Calculated properties

Calculations on GdI3O9 in No. 14 with r²SCAN yield a calculated band gap Eg of 3.99 eV. Calculations on Al2NiIrCo4 in No. 65 with MACE-MPA-0 (machine-learned potential) yield a Voigt–Reuss–Hill shear modulus of 66.27 GPa, a modulus of elasticity (Hill average) of 176.9 GPa, a Hill-averaged Poisson ratio of 0.334, a longitudinal wave velocity of the polycrystalline aggregate of 5.338 km/s, an aggregate shear-wave velocity VS of 2.663 km/s and a θD^el of 388.4 K. Calculations on C20H8I2Mn2O8S2 in No. 2 with r2SCAN+rVV10 yield a volume per atom of 13.5 Å^3/atom. Calculations on Pb3SnIn2Fe6 in No. 44 with r²SCAN (remark: not the ground state) yield a calculated band gap Eg of 0.00 eV. Calculations on Al2B2N3As in No. 156 with r2SCAN+rVV10 yield a density of electronic states g(E) within roughly 0.2 eV on either side of the Fermi level of 0.110 states/eV per atom. Calculations on TlPbCl3 in Pnma with PET-MAD-S 1.6 (machine-learned potential) yield a ΔHf of -1.34 eV atom⁻¹. Calculations on ordered Hf0.5Zr0.5GeO4 in No. 6 with r²SCAN yield a volume per atom of 11.4 Å^3/atom. Calculations on PN2F5 in No. 71 with evGW@r2SCAN yield a calculated smallest valence-to-conduction band gap at the same k-point of 14.34 eV. Calculations on SnPt2Pu2 in No. 127 with PET-OMat-S (machine-learned potential) (remark: without LO-TO splitting) yield a maximum zone-center phonon frequency (no LO-TO splitting) of 131 cm^-1. Calculations on C7H3F2As in P21/m (at 2 GPa) with r2SCAN+D3(BJ) (remark: doubtful: the cell isn't fully relaxed) yield an effective mass of electrons of 2.06 m_e. Calculations on C2H6P10S2 in No. 2 with rVV10 yield a lowest zone-centre optic mode frequency (negative when imaginary) of -33.58 cm^-1. With GGA-PBEsol, we obtain for Mo2WSi2C5 in No. 156 a power reflection coefficient at 589 nm of 38.05 %, an index of refraction at 589 nm of 2.897, an index of refraction at 193 nm of 1.949 and a k (193 nm) of 1.857. With r²SCAN, we obtain for Co4Ni5Pt in Amm2 (+3.6% shear strain between [100] and [001]) a magnetic moment per atom of 1.15 μB per atom. Calculations on ZnIr2Ge in Fm-3m with vdW-DF2 yield a single-crystal elastic constant C44 of 28.92 GPa, a Hill-averaged Poisson ratio of 0.415, a longitudinal wave velocity of the polycrystalline aggregate of 3.672 km/s, an aggregate shear-wave velocity VS of 1.396 km/s and a θD^el of 188.4 K. Calculations on WSSe in No. 164 with rev-vdW-DF2 yield a calculated band gap Eg of 0.80 eV. Experimentally, WSSe (P3m1) has an optical gap of 1.89 eV (film, 1 layer, 4 K, reflectance contrast and photoluminescence). With LDA, we obtain for Sn2Pb2HgS5 in Cm (remark: doubtful: it includes the strain energy of another functional's geometry) a ΔHf of -0.58 eV atom⁻¹.